Computed values

β-MgCl2 (P-3m1) / r2SCAN+rVV10 / average volume per atom 22.1 A^3/atom; vs expt.: volume = 22.68 Å³/atom (diffraction)
HfZrO₃Te, neutral O vacancy (V_O) (site 3 of 3) in a sheet, 24-site supercell / HSE06@PBE (remark: doubtful) / VBM depth below vacuum 4.82 eV
C49 HfSi2 (Cmcm), neutral Hf vacancy, 30-atom cell / GGA-PBEsol / average outward displacement of the defect's nearest neighbors -0.126 Å / maximum atomic displacement in the host lattice 0.216 Å
Na₄TiSnO₆ (C2) / r2SCAN+D3(BJ) / electron effective mass 1.14 mₑ